Gd2Zr2O7 pyrochlore by DFT (r2SCAN) -> Weiss temperature θ_W -13 K [expt.: Curie-Weiss temperature = -7.7 K]